* W-Ti compound W$_4$Ti$_3$ (space group No. 160): EAM (force field) compression modulus 202 GPa
* CdSn$_2$Te$_2$Se (space group No. 5): DFT (r2SCAN) ΔH$_f$ -0.35 eV/atom
* SrThCl6 (space group R-3): r2SCAN+D4 frequency of the lowest Γ-point optical mode (negative values denote imaginary frequencies) 50.35 cm^-1, mean electronic dielectric constant ε$_∞$ 2.819, orientationally averaged refractive index in the long-wavelength limit 1.679, signed birefringence (n$_ε$ − n$_ω$) 0.005
* alpha-PbO2-type germanium dioxide: r2SCAN+D3(BJ) frequency of the lowest Γ-point optical mode (negative values denote imaginary frequencies) 201.3 cm^-1, mean electronic dielectric constant ε$_∞$ 4.078, orientationally averaged refractive index in the long-wavelength limit 2.019; vs experiment: GeO2 (P42/mnm): electronic permittivity = 4.4 (along c); GeO2 (amorphous): refractive index = 1.607 (at 589 nm)
* yttrium manganese nickel germanide Y$_2$Mn$_3$NiGe$_4$ (space group No. 21): PBEsol+DMFT calculated E$_g$ 0.00 eV
* Ca$_3$La$_3$Rh$_3$PdPt$_2$ (space group No. 5): BEEF-vdW mean atomic volume 24.2 Å³ per atom
* tantalum niobium nitride Ta$_2$NbN$_3$ (space group No. 8): DFT (r2SCAN) ΔH$_f$ -1.34 eV/atom
* Sc$_2$SiGe (space group No. 38), under +1.12% shear between [010] and [001]: DFT (r2SCAN) (remark: without LO-TO splitting) highest phonon wavenumber at q = 0 (without LO–TO splitting) 333 cm^-1
* Sn$_2$GeS$_2$Se$_4$ (space group No. 156): r2SCAN+D3(BJ) ΔH$_f$ -0.37 eV/atom
* calcium palladium arsenide CaPd$_2$As$_4$ (space group No. 139): optB86b-vdW mean atomic volume 22.9 Å³ per atom
* MgAs$_2$O$_4$ (space group No. 12): DFT (r2SCAN) mean electronic dielectric constant ε$_∞$ 3.349, orientationally averaged refractive index in the long-wavelength limit 1.830
* Si$_4$C$_3$Ge (space group No. 25): SevenNet-0 (machine-learned potential) (remark: without LO-TO splitting) highest phonon wavenumber at q = 0 (without LO–TO splitting) 727 cm^-1